DFT results

bcc Fe (Im-3m, No. 229), (0 0 1)-oriented surface, d<sub>slab</sub> = 7.2 Å | PBEsol (remark: doubtful) | D(E) averaged from about 0.2 eV below to about 0.2 eV above E<sub>F</sub> 1.112 states/eV per atom
In3Al3N4P2 (P3m1), neutral In vacancy (site 2 of 3), 36-atom cell | r2SCAN | D(E) averaged from about 0.4 eV below to about 0.4 eV above E<sub>F</sub> 0.108 states/eV per atom
Al<sub>3</sub>Zr (C2/m, No. 12), Ge substituting for Al (site 3 of 3), 1-in-24 replacement | PBEsol | substitution energy 0.06 eV
cotunnite HfO<sub>2</sub> | SevenNet-0 (machine-learned potential) | average volume per atom 10.1 Å³ per atom; vs measured: HfO2 (P21/c): volume 11.53 Å³/atom (diffraction)
hexagonal CdCsBr<sub>3</sub>, (10-10)-oriented surface, d<sub>slab</sub> = 6.6 Å | PET-OMat-S (machine-learned potential) | specific surface energy 0.05 J m⁻²
CdCl<sub>2</sub> (R-3m, No. 166), 2D form, 3-layer | SCAN (remark: doubtful) | harmonic average of the effective mass of holes over crystal directions 1.111 m₀
rutile-type RuO<sub>2</sub>, (0 0 1)-oriented surface, d<sub>slab</sub> = 4.6 Å | PBE | D(E) averaged from about 0.2 eV below to about 0.2 eV above E<sub>F</sub> 0.744 states/eV per atom
W<sub>2</sub>Nb<sub>5</sub>TiC<sub>4</sub> (Pm, No. 6) | PBEsol | formation energy -0.50 eV atom⁻¹
NbTa<sub>2</sub>C<sub>3</sub> (P-3m1, No. 164), Sn substituting for Nb, 1-in-4 replacement | LDA (remark: doubtful: it includes the strain energy of another functional's geometry) | substitution energy 5.74 eV
KH<sub>2</sub>PO<sub>3</sub>S (Cm, No. 8) | PW91 | computed maximum bandgap in the neighbourhood of the Fermi energy 4.810 eV | computed ε(lowest unoccupied) − ε(highest occupied) 4.810 eV
Ga<sub>4</sub>Na (I4/mmm, No. 139), Zr substituting for Na, 1-in-5 replacement | PBE (remark: doubtful: it includes the strain energy of another functional's geometry) | substitution energy 0.64 eV
gamma-Y2Si2O7 (P21/c), (010) surface, 5.4 Å film | LDA | electron affinity 2.87 eV
MgCdZnTe3 (P3m1), (11-20) surface, 4.5 Å film | PBEsol+D3 | ionization potential 5.62 eV
CoPt, (11-20) film, about 8 Å thick ({110} on the underlying cubic axes), with Fe for the outermost Co | r2SCAN | magnetization M 1.38 Bohr magnetons per atom
Sn<sub>2</sub>Ru (I4/mcm, No. 140) | PBEsol | cell length a 6.347 Å | lattice parameter c 5.706 Å; vs measured: a = 6.389, c = 5.693 Å (diffraction)
Al<sub>4</sub>Ga<sub>4</sub>P<sub>3</sub>As<sub>5</sub> (Pm, No. 6), S substituting for P (next to 2 Al and 2 Ga), 1-in-6 replacement | PBEsol | cell length a 6.848 Å | b-axis length 3.964 Å | lattice parameter c 12.90 Å | average distance from the dopant site to its 4 nearest neighbors 2.449 Å | change in average atomic volume 0.458 %